Within DFT (PBEsol), the K_Sr defect in cubic SrPtSi (P213) (site fraction 1/8) is found to have a lattice constant a of 6.483 Å, a mean distance from the doped site to its 20 nearest neighbours of 3.638 Å and a change in volume per atom of 0.512 %.

Within DFT (r2SCAN), orthorhombic In2GaP3 (Imm2) is found to have a lattice constant a of 4.057 Å, a lattice constant b of 12.20 Å and a lattice constant c of 5.771 Å.

The Ta_Zr defect in trigonal ZrMoS3Te (P3m1) (site fraction 1/4) was studied in PBE+D3(BJ), where its lattice constant a equals 3.300 Å, its lattice constant c equals 12.79 Å, its mean distance from the doped site to its 3 nearest neighbours equals 2.441 Å and its change in volume per atom equals -1.487 %.

La4N3H3 (P2/m) was studied in DFT (PBEsol), where its lattice constant a equals 5.971 Å, its lattice constant b equals 4.000 Å, its lattice constant c equals 7.005 Å, its density equals 5.965 g/cm³, its mean distance to the nearest neighbour equals 2.437 Å and its β of the conventional cell equals 91.90 °.

rhombohedral K4ZnAs2 (R-3m) was studied in DFT (r2SCAN), where its lattice constant a equals 5.735 Å, its lattice constant c equals 26.86 Å, its density equals 2.420 g/cm³, its mean distance to the nearest neighbour equals 2.910 Å and its mean distance from As to its nearest neighbour equals 2.287 Å. When K4ZnAs2 (R-3m) is measured, a = 5.753, c = 26.866 Å (293 K, diffraction structure refinement).

The Ag_Ni defect in B19′ NiTi (12.5% Ag-doped, under -1.5% (010) epitaxial strain) was studied in DFT (PBE), where its lattice constant a equals 2.883 Å, its lattice constant b equals 4.197 Å, its lattice constant c equals 4.849 Å, its mean distance from the doped site to its 11 nearest neighbours equals 2.721 Å and its change in volume per atom equals 2.739 %.

Within DFT (PBEsol), monoclinic Ga5AlSb6 (P2) is found to have a lattice constant a of 6.124 Å, a lattice constant b of 6.124 Å and a lattice constant c of 9.671 Å.

Within DFT (PBEsol), the Pb_Pt defect in rhombohedral PtAu4 (R-3m) (site fraction 1/7) is found to have a lattice constant a of 2.855 Å, a lattice constant c of 35.74 Å, a mean distance from the doped site to its 12 nearest neighbours of 2.913 Å and a change in volume per atom of 1.680 %.